First-principles data

[PBEsol] TaV2Ge2 in P4/mbm, +2% uniaxial strain along [100]: density of states within about 0.2 eV of the Fermi energy = 0.792 states/eV per atom, energy difference ΔE with respect to the unstrained lattice = -0.511 meV atom⁻¹, stress along the uniaxial loading direction (positive for tension) = 1.752 GPa
[PBEsol] tetragonal W2CoPt2Ni in P4mm: B0 = 281 GPa
[r2SCAN] Ni2Fe2Co3 in R3m: magnetic moment per atom = 1.76 μB/atom
[r2SCAN] tetragonal Cd2SnGeAs4 in I-42m, +4.5% [110]/[001] shear strain: mean nearest-neighbour (NN) spacing = 2.525 Å, minimum first-shell distance around As = 2.449 Å, d_max from As to its first coordination shell = 2.684 Å
[GW (G0W0 from PBEsol)] rhombohedral indium oxide: theoretical band gap = 2.32 eV [experimental value: optical gap = 3.7 eV (corundum (α))]
[PBEsol] NaGeP in R3m: lowest zone-centre optic mode frequency (negative when imaginary) = 104.8 cm-1
[PET-OMat-S (machine-learned potential)] orthorhombic ZrZnInAl in Pmmm: modulus of rigidity (Hill average) = 55.54 GPa, modulus of elasticity (Hill average) = 139.1 GPa, ν_VRH = 0.252, isotropic aggregate VP = 5.039 km/s, aggregate shear-wave velocity VS = 2.900 km/s, elastic Debye temperature θD = 360.9 K
[MACE-MPA-0 (machine-learned potential)] SrZnAsH in R-3m: E_f = -0.72 eV per atom
[PBEsol+DMFT] Ni8Mg in I4/mmm: theoretical band gap = 0.00 eV
[HSE06] trigonal Li2AgF3 in P-3m1, at a pressure of 6 GPa: conduction-band effective mass = 1.18 m_0
[BEEF-vdW] monoclinic Sr2RuCuZn6 in C2/m, +2% equibiaxial strain in (001): volume per atom = 22.4 Å³ per atom
[PBEsol] hexagonal BaAg2 in P6/mmm (remark: without LO-TO splitting): highest Γ-point phonon frequency = 134 cm-1
[LAK] 2H-tungsten ditelluride, at a pressure of 1 GPa: lowest photon energy hν with α ≥ 10 μm⁻¹ = 1.530 eV, optical reflectance for 589 nm light = 40.89 %, real refractive index (589 nm) = 4.277, absorption index k at 589 nm = 1.046, real refractive index (193 nm) = 1.498, absorption index k at 193 nm = 2.323
[r2SCAN] orthorhombic Fe2YO in Imma, -0.5% [010] uniaxial strain: theoretical band gap = 0.00 eV
[PBEsol] LaPtSi2 in Cmcm: volume per atom = 19.2 Å³ per atom
[PBEsol] monoclinic Sr2MgGeN in P21/m: crystal density = 4.091 g cm⁻³, mean nearest-neighbour (NN) spacing = 2.391 Å, cell length a = 7.630 Å, cell parameter along the b axis = 3.806 Å, length of lattice vector c = 8.378 Å, conventional-cell β = 107.3 degrees
[PET-OMat-S (machine-learned potential)] cubic ZrRu2Sn in Fm-3m: volume per atom = 16.9 Å³ per atom
[EV93] trigonal Dy2O2Se in P-3m1: density of states within about 0.2 eV of the Fermi energy = 2.199 states/eV per atom, spin polarization near EF = -99.96 %, maximum local spin moment = 4.777 μ_B [experimental value: ordered moment = 9 μB (for Dy, 1.5 K)]
[BLYP] C54 TiSi2 in Fddd: volume per atom = 15.1 Å³ per atom [experimental value: volume = 14.14 Å³/atom (diffraction)]
[SCAN+rVV10] trigonal TiPt2S3Se3 in P3m1: theoretical band gap = 0.00 eV
[ωB97X] Ca3La3As2PS3 in Cm: theoretical minimum direct energy gap = 6.005 eV
[SCAN] tetragonal W3CrO12 in I4mm (remark: doubtful): absorption index k at 589 nm = 0.961
[r2SCAN] orthorhombic NiPd4In in Cmmm: density of states within about 0.2 eV of the Fermi energy = 0.656 states/eV per atom, spin polarization near EF = -45.97 %, modulus of rigidity (Hill average) = 52.43 GPa, modulus of elasticity (Hill average) = 142.3 GPa, maximum local spin moment = 0.855 μ_B, ν_VRH = 0.357
[AM05] trigonal PbMnWO6 in P312, 90° spin spiral: magnetic moment per atom = 0.00 μB/atom
[r²SCAN+rVV10] monoclinic C6H4BrNO3 in P21/c, at a pressure of 3 GPa: conduction-band effective mass = 1.40 m_0
[PBEsol+DMFT] tetragonal La3FeSn in P4mm: largest screened d-shell local moment in the paramagnetic phase = 0.183 μ_B, largest instantaneous d-electron local moment = 1.679 μ_B, quasiparticle mass enhancement = 1.100
[r2SCAN] tetragonal Pb2SnSTe2 in I4/mmm, at a pressure of 4.5 GPa: cell length a = 4.372 Å, length of lattice vector c = 18.36 Å, crystal density = 7.764 g cm⁻³, mean nearest-neighbour (NN) spacing = 2.976 Å
[PBEsol] cubic Sc4TiTe3 in Pm-3m: lowest zone-centre optic mode frequency (negative when imaginary) = -129.7 cm-1
[HSE06] orthorhombic BaSr4Ca in Amm2: volume per atom = 56.9 Å³ per atom
[WC] orthorhombic Au2Cu in Cmmm (remark: doubtful: it includes the strain energy of another functional's geometry): energy difference ΔE with respect to the I4/mmm ordered configuration = 20.49 meV atom⁻¹
[PBEsol] tetragonal FePdMg2N in P4/mmm: theoretical band gap = 0.00 eV
[rVV10] CIn4Cl6O in R3m: volume per atom = 30.2 Å³ per atom